Computed values

With r2SCAN, we obtain for a (010)-oriented surface of ZrPtSi2 (zirconium platinum silicide) [Pmc2_1] (film thickness 6.9 Å) a mean density of states in a window of roughly ±0.2 eV centred on EF of 0.644 states/eV per atom.
With PBEsol, we obtain for the (110) surface of ScInN2 [P4/mmm] (11.4 Å film) a γ_surf of 1.0 J m⁻².
With MS2, we obtain for a film with its surfaces parallel to the (001) planes of Mo (thickness of about 8 Å, with substitution of the outermost Mo by Ag) a work function of 4.5 eV.
With PBE, we obtain for In2SbP [P3m1] a volume of 31 Å3/atom.
Calculations on TaNb2Se6 (tantalum niobium selenide) [C2/m] with PBE+D3(BJ) yield an a-axis lattice constant of 17.88 angstrom, a cell parameter along the b axis of 3.426 angstrom, a c of 6.102 angstrom, a calculated density of 7.470 g cm⁻³, an average nearest-neighbour interatomic distance of 2.572 angstrom and a lattice angle β of the conventional cell of 90.34 degrees.
With HSE06@PBE, we obtain for a sheet of monoclinic InSe [C2/m] (3 layers) an ionisation energy of 5.8 eV.
With MS2, we obtain for a (11-20)-oriented surface of MnBi intermetallic [P6_3/mmc] (film thickness 4.2 Å) a calculated VBM–CBM gap of 0.0 eV. Measurements on bulk MnBi (low-temperature phase, NiAs type, P63/mmc) find a band gap of 0 eV (metallic, no gap).
Calculations on an isolated sheet of Sb2SeTe2 [R3m] (2 ML) with optB88-vdW (remark: doubtful) yield an electron affinity of 4.3 eV.
Calculations on a substitutional iodine impurity at the selenium site (I_Se) in a sheet of GaSe (gallium selenide) (1 out of 18) with r2SCAN (remark: doubtful) yield a work function of 3.7 eV.
Calculations on Sc5InN6 [Cmmm] with PBE yield an effective mass of electrons of 0.27 mₑ.
Calculations on TaWMo intermetallic [P3m1] with PBE yield a calculated VBM–CBM gap of 0.0 eV.
With r2SCAN+D4, we obtain for an isolated sheet of Ga2TeSe [P-3m1] (1-layer-thick film) (remark: doubtful) an electron affinity of 4.0 eV.
With rigid-ion Morse (force field), we obtain for CuAl5O8 (copper aluminum oxide) [Pmna] a Voigt–Reuss–Hill shear modulus of 116.5 GPa, an isotropic Young's modulus in the Voigt–Reuss–Hill (VRH) scheme of 303.2 GPa and a highest Gamma-point phonon wavenumber of the calculated cell of 939.4 cm⁻¹.
With PBEsol, we obtain for a (100)-oriented surface of ZrTiO4 (zirconium titanium oxide) [Pmma] (film thickness 5.8 Å) a calculated VBM–CBM gap of 2.2 eV. Measurements on bulk ZrTiO4 (alloy, Pbcn) find a band gap of 3.65 eV (diffuse reflectance at room temperature).
With HSE06@PBE, we obtain for the (010) surface of Ga4PAsSb2 [Cm] (6.2 Å film) an electron affinity of 4.6 eV.
Calculations on a Sc4O3Se2S(100) slab [C2] (film thickness 4.4 Å) with PBE yield an average nearest-neighbour interatomic distance of 2.170 angstrom, a height difference between the highest and lowest nuclei in the film of 3.676 angstrom and a smallest interatomic separation of 1.937 angstrom.
With revTPSS, we obtain for a neutral silicon-on-tin antisite defect (Si_Sn) in SnSi7 (tin silicide) [P-43m] (64-atom cell, Sn-rich growth conditions) (remark: doubtful: it includes the strain energy of another functional's geometry) an E_form of -0.7 eV.
Calculations on CoTe2 [Pnnm] with AM05 yield a mean density of states in a window of roughly ±0.4 eV centred on EF of 0.726 states/eV per atom.
With PBE+D3(BJ), we obtain for Si2CGe [P3m1] a mean density of states in a window of roughly ±0.2 eV centred on EF of 0.186 states/eV per atom.
Calculations on manganese at a substitutional site (Mn_Ag) in fcc Ag (1 out of 27) with LDA yield a substitution energy of 1.2 eV.
With MS2, we obtain for Ag substituting for Al in A15 Mo3Al [Pm-3n] (1 in 8) (remark: doubtful: it includes the strain energy of another functional's geometry) a substitution energy of 2.5 eV.
Calculations on an isolated sheet of Sb2Se2Te [R3m] (3 ML) with HSE06 (remark: doubtful) yield an electron affinity of 5.6 eV.
Calculations on a (11-20)-oriented surface of Li2NbBiO6 (lithium niobium bismuth oxide) [R-3] (film thickness 5.2 Å) with PBEsol yield a γ_surf of 0.9 J m⁻².
With PBE, we obtain for TiMoN2 (titanium molybdenum nitride) [P-3m1] a volume of 10 Å3/atom.
With PBE, we obtain for the (001) surface of FeB-type MnB [Pnma] (8.2 Å film) a mean density of states in a window of roughly ±0.2 eV centred on EF of 0.655 states/eV per atom, a spin polarisation of the electronic states near the Fermi level of 30.00 % and a maximum spin magnetic moment on a single atom of 2.405 μB.
With LDA, we obtain for an isolated sheet of 2H-WTe2 [P6_3/mmc] (2 ML) an electron affinity of 3.9 eV.
With r2SCAN, we obtain for Ca2Mn3O8 (calcium manganese oxide) [C2/m] a maximum spin magnetic moment on a single atom of 2.858 μB. In the lab, it shows an ordered moment of 2 μB (for Mn, 4 K, neutron powder diffraction).
Calculations on a Mg2SnZn3S3Se3(10-10) slab [P31m] (film thickness 6.0 Å) with PBE yield an ionisation energy of 5.0 eV.
Calculations on a neutral Nb-on-Ti antisite in HfTiNbN3 [Imm2] (30-atom cell, from the pure elements) with PBEsol yield an E_form of 1.4 eV.
With SCAN, we obtain for a neutral N interstitial in TaVN [P4/nmm] (24-atom cell) a mean density of states in a window of roughly ±0.4 eV centred on EF of 0.401 states/eV per atom.
With r2SCAN, we obtain for a (100)-oriented surface of Ni2InBi intermetallic [Pmn2_1] (film thickness 6.0 Å) a mean density of states in a window of roughly ±0.2 eV centred on EF of 0.638 states/eV per atom.
Calculations on the (010) surface of PdSe2 [Pa-3] (6.4 Å film) with PBE yield a calculated VBM–CBM gap of 0.0 eV. Experiment gives bulk PdSe2 (layered pentagonal, Pbca) a band gap of 0.5 eV (optical transmission and reflection).